Computed values

Formula  Space group  System  Method  Remark  Result  experimental value
Ca2MgNi2  Immm, orthorhombic  (011) face, outermost layer CaNi, subsurface CaNi  DFT-r2SCAN  -  vacuum work function 3.0 eV  -
X1 phase Y2SiO5  -  F incorporated on the O sublattice, Wyckoff 4e, x = 0.11, y = 0.12, z = 0.94  r2SCAN with HSE06 band edges  further charges may be stable  charge-state transition level (1+/0) referenced to the VBM 5.56 eV; charge-state transition level (1+/0) under the CBM 0.96 eV  -
YBO2Se  Cmc21  Si on B's site  r2SCAN with HSE06 band edges  -  charge-state transition level (1+/0) referenced to the VBM 1.44 eV; charge-state transition level (1+/0) under the CBM 1.85 eV; charge-state transition level (0/1−) referenced to the VBM 1.64 eV; charge-state transition level (0/1−) under the CBM 1.65 eV  -
ordered Mg0.125Zn0.875Se  F-43m, cubic  neutral missing Se atom, Wyckoff 16e, x = 0.13, y = 0.13, z = 0.13, selenium-rich growth conditions  DFT-r2SCAN  -  formation enthalpy 3.8 eV  -
Ba3N  P63/mcm  (11-20) surface, ending in Ba over 2 Ba  r2SCAN+rVV10  -  vacuum work function 2.5 eV  -
VSiO(PO4)2  P4/ncc, tetragonal  -  r2SCAN+U  -  cell volume per atom 12 Å³ per atom  volume 12.02 Å³/atom (diffraction)
HfxTi1−xN (x = 0.233)  Fm-3m, cubic  random solid solution  DFT-r2SCAN  -  E_form -1.9 eV per atom  -
ordered Mg0.25Zn0.75Se  P-43m, cubic  missing Se atom, defect formation energy minimized over growth conditions  r2SCAN with HSE06 band edges  -  formation energy ΔE_f with the Fermi level at the center of the bandgap 1.87 eV  -
MgTa2O6  Pbcn, orthorhombic  O self-interstitial  r2SCAN with HSE06 band edges  -  unpaired-spin count for q = +3 1; unpaired-spin count for q = +2 0.00; unpaired-spin count for q = +1 1; unpaired-spin count for q = 0 0.00; unpaired-spin count for q = -2 0.00  -
Mg3MoN4  Pmn21, orthorhombic  Mo on the N site, 2a (0, 0.83, 0.14)  r2SCAN with HSE06 band edges  further charges may be stable  charge-state transition level (1−/2−) referenced to the VBM 4.00 eV; charge-state transition level (1−/2−) under the CBM 0.25 eV  -
ZnxPd1−xS (x = 0.867)  F-43m, cubic  random solid solution  DFT-r2SCAN  -  E_form -0.8 eV per atom  -
Mg4(CN2)N2  Pnma, orthorhombic  (001) face, outermost layer Mg, subsurface N, from the bulk band edges  DFT-HSE06  -  electron affinity (EA) 0.7 eV  -
CdxMg1−xSiAs2 (x = 0.643)  I-42d, tetragonal  random solid solution  DFT-r2SCAN  -  cell volume per atom 24 Å³ per atom  -
BaSrCu2Se2F2  P4mm  Sr vacancy, in the growth that favours it most  r2SCAN with HSE06 band edges  further charges may be stable  defect formation energy of the -2 charge state for E_F at the valence band edge 2.63 eV  -
Ba3Hf2O7  I4/mmm  (100) surface, ending in Ba3Hf2O7 over Ba3Hf2O7  DFT-r2SCAN  -  E_SS − E_V (filled surface states) 0.69 eV; energy separation of unfilled surface states below the conduction-band bottom 0.49 eV; half the trace of the surface stress tensor (tensile positive) 1.7 N/m  -
zinc blende AlN  -  interstitial Al diffusion, ion charge: 3, path: the easiest  HSE06 on a learned potential's paths  -  migration barrier E_m 2.58 eV  -